Simulation summary

We ran PBE+D3(BJ) on rhombohedral zinc tin nitride (space group R3m) and found that its volume is 13.7 Å³/atom.

When rock-salt gallium phosphide (space group Fm-3m) is calculated with PBE+D4, the volume is 16.6 Å³/atom. When GaP (F-43m) is measured, the volume is 20.24 Å³/atom (diffraction).